First-principles data

Calculations on VWSe3Te [P3m1] (on the lattice of NbWSe3Te) with HSE06+D3(BJ) yield a net moment of 0.2 μB/atom.
Calculations on PbMn2I6 [C2/m] with optB88-vdW+U yield a net moment of 1.1 μB/atom.
With DFT-PBEsol, we obtain for TiAl [Fd-3m] a net moment of 0.6 μB/atom.
Calculations on Fe4SbAs [Imma] with vdW-DF2 yield a net moment of 1.6 μB/atom.
Calculations on Eu2O2Se [P-3m1] (-2% strain applied along the [11-20] axis) with SCAN+rVV10 yield a net moment of 2.4 μB/atom.
With DFT-HSE06, we obtain for HoCo3B2 [P6/mmm] (remark: doubtful: the cells may be in different spin or electronic states, so their differences needn't come from the stated change) a net moment of 0.9 μB/atom. Experiment gives it a saturation moment per atom of 1.627 μB (magnetization at 4.2 K up to 7 T).
With MS-PBEl, we obtain for TaVPt6 [Cmmm] (+2.4% equibiaxial strain in (001)) a net moment of 0.2 μB/atom.
Calculations on MnPb2 [I4/mcm] (same cell size and shape as MnSn2) with DFT (LDA) yield a net moment of 0.9 μB/atom.